First-principles data

Compound & Space group & Method & Volume [Å³/atom] & experiment \\
\hline
Sr$_{4}$H$_{3}$F$_{5}$ & No. 215 & PBE+D3(BJ) & 16.5 & - \\
Ag2HgSiTe4 & I-42m & DFT (r2SCAN) & 31.6 & - \\
Rb2SiF6 & Fm-3m & DFT-PBE & 17.9 & - \\
trigonal selenium & No. 152 & vdW-DF2 & 29.5 & volume = 27.10 Å³/atom (diffraction) \\